Within r2SCAN, rhombohedral Ag2SrGeCl6 (R3, rhombohedral) is found to have an E_f of -1.33 eV/atom. tetragonal Ca2MgSnN (P4/mmm, tetragonal) was studied in HSE06 (remark: doubtful: it includes the strain energy of another functional's geometry), where its E_f equals -0.69 eV/atom. Cu3Pt (R-3m) was studied in r2SCAN, where its E_f equals -0.05 eV/atom. As measured, Cu3Pt (Pm-3m) has a formation enthalpy of -43.2 kJ/mol. monoclinic CdNb2O6 (C2/m, monoclinic) was studied in r2SCAN, where its E_f equals -2.59 eV/atom. Within optB86b-vdW, hexagonal Sc2AlN (P63/mmc, hexagonal) is found to have an E_f of -1.26 eV/atom. BaY2O3 (C2/m) was studied in PBEsol, where its E_f equals -2.90 eV/atom. Within LDA, AgCu2Sn2 (P-6m2) is found to have an E_f of 0.28 eV/atom. Within PET-OMat-S (machine-learned potential), hexagonal Mo4AuC2As (P-6m2, hexagonal) is found to have an E_f of -0.07 eV/atom. CdGaAsS (R3m) was studied in r2SCAN, where its E_f equals -0.63 eV/atom. Within optB88-vdW, orthorhombic ZrVMo (Imma, orthorhombic) (remark: doubtful: it includes the strain energy of another functional's geometry) is found to have an E_f of -0.12 eV/atom. Within r2SCAN, InGa3P3As (R3m) is found to have an E_f of -0.43 eV/atom. Within r2SCAN, monoclinic GdGaO3 (C2/m, monoclinic) is found to have an E_f of -2.74 eV/atom.